Computed values

AuCu3-type Sn$_3$La by r2SCAN+rVV10 -> mean atomic volume 27.2 Å³ per atom [experiment: volume 27.17 Å³/atom (diffraction)]
CaIn2S4 (P-3m1) by LDA -> net magnetization 0.00 Bohr magnetons per atom